Computed values

Calculations on Al5AsSb4 in Cm with LDA yield a cell volume per atom of 27.1 A^3/atom. With SevenNet-0 (machine-learned potential), we obtain for SrZnO$_{2}$ in R-3m (+1% biaxial strain in the (10-10) plane) a cell volume per atom of 19.9 A^3/atom. Experiment gives unstrained SrZnO2 (Pnma) a volume of 13.90 Å³/atom (diffraction). Calculations on Hf$_{4}$GaGeC$_{2}$ in P-6m2 with PBEsol yield a cell volume per atom of 15.7 A^3/atom. With HSEsol, we obtain for MgScAu$_{2}$ in Fm-3m a cell volume per atom of 18.0 A^3/atom. With PBEsol, we obtain for LaZn$_{3}$Si in P4mm a cell volume per atom of 18.2 A^3/atom. Calculations on Sn$_{3}$ZnSSe$_{3}$ in R3m with vdW-DF2 (remark: doubtful: it relaxed to a cell whose proportions differ from the given one's by over 8%) yield a cell volume per atom of 31.5 A^3/atom. With r2SCAN, we obtain for Ni3Zn3Al in R-3m a cell volume per atom of 12.9 A^3/atom. With HSE06, we obtain for Ba$_{2}$GaSi$_{3}$ in Pmm2 a cell volume per atom of 25.7 A^3/atom. With HSE06+D3(BJ), we obtain for SiO$_{2}$ in P-3m1 a cell volume per atom of 9.1 A^3/atom. Experimentally, SiO2 (P3121) has a volume of 12.56 Å³/atom (diffraction). Calculations on CsRbK2BeAs2 in R3m with r2SCAN yield a cell volume per atom of 38.0 A^3/atom. With PBEsol, we obtain for MgPd$_{3}$Cu$_{2}$ in P-3m1 a cell volume per atom of 13.6 A^3/atom. With PET-OMat-S (machine-learned potential), we obtain for MoCr8 in I4/mmm a cell volume per atom of 12.1 A^3/atom. Calculations on HgZnSeTe in Cc with HSE06 yield a cell volume per atom of 28.8 A^3/atom. Calculations on Cs$_{2}$SnCl$_{2}$I$_{2}$ in I4/mmm with r2SCAN yield a cell volume per atom of 43.0 A^3/atom. With PET-OMat-S (machine-learned potential), we obtain for C16 Zr$_{2}$Ni (+1.5% uniaxial strain along [110]) a cell volume per atom of 18.5 A^3/atom. Measurements on unstrained Zr2Ni (I4/mcm) find a volume of 18.32 Å³/atom (diffraction). Calculations on Sr$_{3}$Al$_{2}$As$_{3}$P in C2 (-1.2% uniaxial strain along [100]) with BEEF-vdW yield a cell volume per atom of 27.0 A^3/atom.